Cd2Pb2ZnSe5 in R3m | Hartree-Fock | cell volume per atom 34.5 Å³ per atom
β-NaFeO2-type MgSiN2, +1.6% equibiaxial strain in (001) | HSE06 hybrid DFT | computed lowest direct band-gap energy E_dir 5.703 eV [expt.: MgSiN2 (Pna21): smallest direct gap 6.35 eV (film, optical transmittance)]
Ti3Nb3Au2 in R32, rhombohedral | r2SCAN meta-GGA | DOS near EF (about ±0.2 eV) 0.621 states/eV per atom
CoAuIn3 in P3m1, at 9 GPa | optB86b-vdW | DOS near EF (about ±0.2 eV) 0.326 states/eV per atom
ordered Cd0.5Zn0.5Se0.5Te0.5 in P3m1, trigonal | HSE06 hybrid DFT | computed lowest direct band-gap energy E_dir 1.088 eV
K4BaSnSe2Te2 in Pm, monoclinic | mBEEF | ΔEf -1.17 eV per atom
LiTaIrAl in F-43m, cubic | SCAN | computed Eg 0.62 eV
CrVO4-type InVO4, -1.5% equibiaxial strain in (100) | DD-r2SCANH | computed lowest direct band-gap energy E_dir 5.841 eV
ScAgNiSn in F-43m | r2SCAN meta-GGA | cell volume per atom 17.1 Å³ per atom
ordered Cd0.75Zn0.25Te in R3m, rhombohedral | r2SCAN meta-GGA (remark: without LO-TO splitting) | highest phonon wavenumber at q = 0 (without LO–TO splitting) 181 cm^-1
ordered In0.5Al1.5NSb in R3m, rhombohedral | DFT (PBEsol) | lowest zone-center optical phonon frequency (negative if imaginary) 21.96 cm^-1
Zr3Pt6Fe2Co in C2/m | DFT (PBEsol) (remark: without LO-TO splitting) | highest phonon wavenumber at q = 0 (without LO–TO splitting) 230 cm^-1
ordered Hg0.2Zn0.8Te in R3m, rhombohedral | DFT (PBEsol) | harmonic average of the effective mass of holes over crystal directions 0.150 m0 | Hill-averaged shear modulus GH 21.26 GPa | VRH-averaged elastic modulus E 55.58 GPa | elastic constant C11 79.85 GPa | elastic constant C12 32.80 GPa
V6WPt in I4/mmm, tetragonal | r2SCAN meta-GGA (remark: without LO-TO splitting) | highest phonon wavenumber at q = 0 (without LO–TO splitting) 322 cm^-1
CaCuCN in P4/nmm, tetragonal | r2SCAN meta-GGA | resistivity ρ at 300 K 38.8 μΩ cm
LiH2N in P-42_1m, tetragonal | DFT-LDA (remark: doubtful: it relaxed to a cell whose proportions differ from the given one's by over 8%) | lowest zone-center optical phonon frequency (negative if imaginary) 319.1 cm^-1
MgCa3O4 in P-43m, cubic, keeping the MgCd3O4 lattice | SCAN | computed lowest direct band-gap energy E_dir 3.470 eV
GaSb in R-3m, rhombohedral | DFT-LDA | cell volume per atom 27.9 Å³ per atom
LaAl2Si2 in P-3m1, trigonal | DFT (PBEsol) | cell volume per atom 21.3 Å³ per atom
Na2RuBr6 in R-3 | PBEsol+DMFT | max. long-lived d moment (PM state) 1.813 μB | instantaneous d-shell moment (maximum over sites) 2.194 μB
MgCuPd2 in P4/mmm, tetragonal | DFT (PBEsol) (remark: doubtful) | DOS near EF (about ±0.2 eV) 0.299 states/eV per atom
AlGa3SnAs2Se in Cm, monoclinic | DFT (PBEsol) (remark: doubtful) | harmonic average of the effective mass of holes over crystal directions 0.224 m0
In2SnS in I-42d | HSE06 hybrid DFT | ΔEf -0.24 eV per atom
RbMgSb in P4/nmm, tetragonal | r2SCAN meta-GGA | lattice parameter a 4.890 angstrom | lattice parameter c 8.568 angstrom | density ρ 3.753 g cm⁻³ | mean NN distance 3.198 angstrom | shortest Sb–neighbor distance in the first coordination shell 2.931 angstrom | longest Sb–X distance (X = first-shell neighbor) 2.931 angstrom